DFT results

Within PET-OMAD-S+D3(BJ) (machine-learned potential), rhombohedral AlScN2 (space group R-3m, rhombohedral) ((0001) plane strained biaxially by -0.8%) is found to have a volume of 9.4 Å³/atom.
As measured, MgTe2 (Pa-3) has a = 7.025 Å (diffraction). Within PBEsol, pyrite-type MgTe2 is found to have a density of 5.412 g/cm³, a mean distance to the nearest neighbour of 2.822 Å, a lattice constant a of 7.000 Å and a mean distance from the Mg site to its 6 nearest neighbours of 2.928 Å.
tetragonal GaAgS2 (space group I-42d, tetragonal) (at the lattice parameters of AgGaSe2) was studied in PBEsol, where its mean electron effective mass equals 0.10 m_e.
When AlRu (Pm-3m) is measured, the volume is 13.39 Å³/atom (diffraction). B2 AlRu was studied in r²SCAN, where its volume equals 13.3 Å³/atom.